Task: estimate the r²SCAN+rVV10 result for Ga3AsTe2Se in #8.
Answer: energy of formation -0.46 eV per atom

Q: What does r²SCAN give for the Hf-Bi compound Hf15Bi in #187 (spin-paired calculation)?
A: The energy of formation is 0.00 eV per atom.

Q: What does r²SCAN give for the strontium niobium oxide Sr4Nb5O15 in #12?
A: The energy of formation is -3.12 eV per atom.

In experiments on SiO2 (alpha quartz, P3121), the formation enthalpy is -3.1471 eV/atom.
Task: estimate the r²SCAN result for silica in #8.
Answer: energy of formation -3.00 eV per atom

Q: What does r²SCAN give for the Sc-Cu-Al compound ScCu4Al in #65?
A: The energy of formation is -0.28 eV per atom.

Q: What does r²SCAN+rVV10 give for NbXe8I7F56 in #79?
A: The energy of formation is -1.55 eV per atom.

Task: estimate the r²SCAN result for the Ag-In compound AgIn8 in #139.
Answer: energy of formation 0.02 eV per atom

Task: estimate the r²SCAN result for the titanium nickel boride Ti2NiB2 in #65.
Answer: energy of formation -0.81 eV per atom

Q: What does r²SCAN give for the calcium manganese iron germanide CaMnFeGe2 in #129?
A: The energy of formation is -0.40 eV per atom.

Task: estimate the HSE06 result for Ag16BiAl15Se8S24 in #1.
Answer: energy of formation -0.82 eV per atom

Q: What does r²SCAN+rVV10 give for Ag8Hg4Ge3NbTe8S8 in #5?
A: The energy of formation is -0.20 eV per atom.

Q: What does r²SCAN+rVV10 give for Ca3(TeO3)2Br2 in #12?
A: The energy of formation is -2.19 eV per atom.

Task: estimate the r²SCAN result for the hafnium niobium carbide HfNb5C4 in #12.
Answer: energy of formation -0.65 eV per atom

In the lab, ScPt (Pm-3m) shows a formation enthalpy of -209.6 kJ/mol.
Task: estimate the r²SCAN result for ScPt in Pnma.
Answer: energy of formation -1.31 eV per atom

Q: What does r²SCAN give for Co5Ga3 in Cmmm?
A: The energy of formation is -0.14 eV per atom.

Task: estimate the r²SCAN result for ThBC in #91.
Answer: energy of formation -0.58 eV per atom